First-principles data

MACE-MPA-0 (machine-learned potential) run on Mo₂ReS₃Se₃, sheet, in-plane strain: +2%, biaxial finished: strain energy = 13.03 meV per atom, mean in-plane 2D stress (positive = tensile) = 3.200 N/m
PBE0@PBE run on cubic SnO₂ [Pa-3] finished: calculated E_gap = 2.61 eV [experimental value: SnO2 (rutile, P42/mnm): band gap 3.5 eV]
MACE-MPA-0 (machine-learned potential) run on AuAl [Fd-3m] finished: lowest optical-branch frequency at the BZ center (negative for an imaginary mode) = 72.32 1/cm
GGA-PBEsol run on Pb₃Zr₂TiO₉ [Pm] finished: calculated E_gap = 2.49 eV
rev-vdW-DF2 run on CdCl2-type NiCl₂ [R-3m], -2% biaxial strain parallel to (0001) finished: highest spin moment of any atom = 1.414 μB, strain energy = 6.767 meV per atom, ⟨σ_∥⟩ (tension positive) = -2.575 GPa [experimental value: unstrained NiCl2 (R-3m): ordered moment 2.11 μB (for Ni)]
GGA-PBEsol run on VOCl, sheet, -1.2% biaxial strain in its plane finished: calculated E_gap = 0.00 eV
revPBE run on Ag₂MnSi [Fm-3m] (remark: doubtful: the cell is unstable against strain in DFT) finished: elastic constant C11 = 79.66 GPa, elastic constant C12 = 92.79 GPa, elastic constant C44 = 44.58 GPa
vdW-DF-cx run on BaS [F-43m] finished: E_form = -2.07 eV/atom [experimental value: BaS (Fm-3m): formation enthalpy -460 kJ/mol, or -2.384 eV/atom (298 K)]
PET-MAD-S 1.6 (machine-learned potential) run on Zr₂SiGe [Pmmm] finished: E_form = -0.58 eV/atom
GGA-PBE run on MgFeO₂ [R-3m] (remark: doubtful: it includes the strain energy of another functional's geometry) finished: E_form = -1.87 eV/atom
GGA-PBE run on YLuAl₂O₆ [Pmma] finished: CBM effective mass = 0.79 m₀
r2SCAN meta-GGA run on Mg₃CTe [Pm-3m], -0.8% biaxial strain parallel to (001) finished: calculated E_g (direct) = 1.088 eV